Simulation summary

Q: What does PBE+D3(BJ) give for hexagonal zinc telluride (ZnTe) in P6₄22, hexagonal?
A: The mean atomic volume is 25 Å³/atom.
In the lab, ZnTe (F-43m) shows a volume of 28.08 Å³/atom (diffraction).

Task: estimate the PBEsol result for Zr2N2S in P63/mmc.
Answer: lowest optical-branch frequency at the BZ center (negative for an imaginary mode) 73.59 cm^-1, mean high-frequency relative permittivity 9.750 and polarization-averaged long-wavelength refractive index 3.123

Task: estimate the GW (G0W0@PBE) result for HfSnO4 in Cmmm.
Answer: theoretical E_g^dir 3.716 eV

Task: estimate the PBE+D3(BJ) result for monoclinic TiSnS₂Te₂ in Pm, monoclinic.
Answer: electronic density of states near the Fermi level (within about 0.2 eV) 0.349 states/eV per atom